Within PET-OMAD-S+D3(BJ) (machine-learned potential), 1T-stannic selenide (space group P3̄m1) (remark: doubtful: it relaxed to a cell whose proportions differ from the given one's by over 8%) is found to have a mean atomic volume of 23.3 Å³ per atom. When it is measured, the volume is 25.74 Å³/atom (diffraction).
tricobalt boride (space group Pnma) was studied in DFT (PBEsol), where its computed bandgap energy equals 0.00 eV. Experimentally, it has a band gap of 0 eV (a metal, no gap).
ZnCd₃Se₂Te₂ (space group Cm) was studied in Stillinger-Weber (force field), where its K_0 equals 51 GPa.
Within r2SCAN meta-GGA, V_{W}× in IrWO₄ (space group I4₁md) (24-atom cell) is found to have an average outward relaxation of the first-neighbor shell around the defect of 0.209 Å and a greatest distance moved by any host atom of 0.379 Å.